Q: What does r²SCAN give for Sn substituting for Pd in δ-Pd2Al3 (P-3m1) (1 in 18)?
A: The a-axis lattice constant is 4.254 angstrom, the lattice constant c is 5.164 angstrom, the ⟨d⟩ from the doped site to its 11 NNs is 2.845 angstrom and the lattice volume change on a per-atom basis is 1.787 %.

Q: What does r²SCAN give for C1 Hf2 Sb1 (P6<sub>3</sub>/mmc, #194)?
A: The a-axis lattice constant is 3.424 angstrom and the lattice constant c is 13.67 angstrom.

Q: What does GGA-PBEsol give for CoNi2Cu (P4/mmm)?
A: The a-axis lattice constant is 2.467 angstrom and the lattice constant c is 6.963 angstrom.

Q: What does GGA-PBEsol give for Co2 Cu3 Ni1 (P3m1, #156)?
A: The a-axis lattice constant is 2.469 angstrom, the lattice constant c is 12.35 angstrom, the D<sub>calc</sub> is 9.352 g cm⁻³, the nearest-neighbor distance averaged over all atoms is 2.453 angstrom and the shortest interatomic contact is 2.419 angstrom.

Q: What does r²SCAN give for As3 Ga1 In4 P2 (P1, #1)?
A: The a-axis lattice constant is 4.185 angstrom, the b-axis length is 5.928 angstrom and the lattice constant c is 11.13 angstrom.

In the lab, Cu1 O3 Si1 (Pmma) shows a = 8.774, b = 2.833, c = 4.636 Å (orthorhombic, CuGeO3 type, powder, standard setting, X-ray diffraction, on the paper's own axes).
Task: estimate the r2SCAN+rVV10 result for Cu1 O3 Si1 (Pmma, #51) (remark: not the ground state).
Answer: a-axis lattice constant 8.566 angstrom, b-axis length 2.831 angstrom and lattice constant c 4.620 angstrom

Task: estimate the r²SCAN result for the point defect Zn<sub>Si</sub> (3-fold site) in Si5 Yb3 (P31m, #157) (1/15 substitution).
Answer: a-axis lattice constant 6.569 angstrom, lattice constant c 4.189 angstrom, ⟨d⟩ from the doped site to its 3 NNs 2.437 angstrom and lattice volume change on a per-atom basis -0.868 %

As measured, GeSb4Te7 (P-3m1) has a = 4.21, c = 23.65 Å (hexagonal).
Task: estimate the r2SCAN+rVV10 result for hexagonal GeSb<sub>4</sub>Te<sub>7</sub> (P-3m1, #164).
Answer: a-axis lattice constant 4.269 angstrom and lattice constant c 24.15 angstrom